DFT results

[HSE06@PBE] NaAgClBr (R3m, rhombohedral): calculated Eg = 3.6 eV
[LDA+SOC] Ga2PAs (P3m1): calculated Eg = 0.7 eV [measured: Ga2PAs (alloy, F-43m): band gap 2.0 eV (300 K)]
[HSE06@PBE] ordered Ge0.5Si0.5O2 (Cc, monoclinic): calculated Eg = 6.2 eV
[HSE06] ordered Si0.875Ge0.125 (P-43m, cubic): calculated Eg = 1.0 eV
[HSE06@PBE] Ga3P2As (Imm2, orthorhombic): calculated Eg = 1.9 eV
[PBEsol] Hf2TiSiO8 (I-4m2, tetragonal): calculated Eg = 3.9 eV
[PBE+D3] brucite (MgH2O2), isolated sheet, thickness of 5 layers: calculated Eg = 4.2 eV
[PBE] TiSi, (100)-cut slab, about 7 Å thick, with hafnium in place of the outermost titanium: calculated Eg = 0.0 eV